Computed values

Crystal & Symmetry & Case & Theory & Remark & Result & observed \\
\hline
FeCo9Pd2 & P3m1 & on the lattice of FeCo9Ni2 & EAM (force field) & - & bulk modulus K 238 GPa & - \\
IrAuS4 & P2/m & - & PBEsol & - & bulk modulus K 64 GPa & - \\
rhombohedral Sc$_2$AsTe & R$\bar{3}$m, #166 & +2% uniaxial strain along [11-20] & CHGNet 0.3.0 (machine-learned potential) & - & strain energy E$_s$ 1.025 meV per atom; uniaxial normal stress (compression negative) 0.676 GPa & - \\
trigonal Ni$_3$PdGe$_2$ & P3m1, #156 & - & r2SCAN & - & DOS within ~0.4 eV of E$_F$ 0.501 states/eV per atom & - \\
C4H8N10O8 & P-1 & - & BLYP+D3 & - & volume per atom 9 Å3/atom & volume = 9.79 Å³/atom (296 K, diffraction) \\
orthorhombic IrRh$_4$Mo$_3$ & Cmm2, #35 & - & HSE06 & - & calculated bandgap energy 0.0 eV & - \\
trigonal Ba$_2$SrTe$_3$ & P$\bar{3}$m1, #164 & - & LDA & - & hole effective mass (harmonic mean over directions) 0.350 m_e & - \\
hexagonal Fe$_2$Si & P$\bar{6}$2m, #189 & - & mBEEF & - & net magnetic moment μ 1.4 Bohr magnetons per atom & - \\
cubic Cu$_3$ZrS$_4$ & P$\bar{4}$3m, #215 & -1% biaxial strain in the (001) plane & r2SCAN & - & volume per atom 21 Å3/atom & - \\
orthorhombic CuAgBaSe$_2$ & Cmme, #67 & - & HSE12+SOC & - & lowest zone-centre optic mode frequency (negative when imaginary) 29.10 cm^-1 & - \\
tetragonal Pt$_2$LaAs & I$\bar{4}$2d, #122 & - & r2SCAN & - & ΔE$_f$ -0.9 eV atom⁻¹ & - \\
Ga2Al2NP3 & P3m1 & -1.5% uniaxial strain along [0001] & r2SCAN & - & volume per atom 18 Å3/atom & - \\
tetragonal ZnMg$_3$Ba$_4$ & P4/mmm, #123 & +1.2% biaxial strain in the (001) plane & LDA & - & volume per atom 36 Å3/atom & - \\
tetragonal BiGa$_2$Sb & P$\bar{4}$m2, #115 & P-4m2 order with 67% unlike pairs & PBEsol & - & volume per atom 30 Å3/atom & - \\
KScSSe & R3m & - & PBEsol & - & Debye temperature (elastic) 345.4 K & - \\
Ir4HgTl3 & P4/mmm & - & MACE-MPA-0 (machine-learned potential) & without LO-TO splitting & highest Γ-point phonon frequency 151 cm^-1 & - \\